DFT results

With B3LYP, we obtain for Cs2In2(Te4O10)(TeO3)2 [P-1, triclinic] a volume per atom of 20 A^3/atom. In experiments on Cs2In2(Te4O10)(TeO3)2 (P-1), the volume is 17.95 Å³/atom (298 K, diffraction).
Calculations on chromium(III) bromide [R-3, rhombohedral] with revPBE (remark: it relaxed far from the starting structure; the highest of several in any direction) yield a LO(Γ) frequency of 286 cm⁻¹.
With HSEsol, we obtain for Y3Sc2Al3O12 garnet a formation energy from the elements of -3.7 eV per atom.
With HSEsol, we obtain for cubic cobalt monoxide [Fm-3m, cubic] a highest zone-center phonon frequency with LO-TO splitting of 584 cm⁻¹ and a LO(Γ) frequency of 584 cm⁻¹. When CoO (Fm-3m) is measured, the zone-centre LO phonon is 552 cm⁻¹ (rock-salt, 298 K, IR reflectance).
With r²SCAN+D4, we obtain for beta-tungsten oxide (W10O29) a volume per atom of 14 A^3/atom. In experiments on it, the volume is 13.67 Å³/atom (diffraction).
Calculations on iron(II) aluminate [Fd-3m, cubic] with HSEsol yield a bulk modulus B_0 of 217 GPa. As measured, FeAl2O4 (Fd-3m) has a bulk modulus of 210.3 GPa (single crystal, MHz ultrasonics).
With HSE06, we obtain for tetragonal sodium tetrathiophosphate (remark: the highest polar mode's) a zone-center transverse-optic mode frequency ω_TO of 576 cm⁻¹.
Calculations on rutile ferrous fluoride [P4_2/mnm, tetragonal] with revPBE+D3 (remark: D3 may have made this false) yield a volume per atom of 12 A^3/atom. Experiment gives it a volume of 12.17 Å³/atom (diffraction).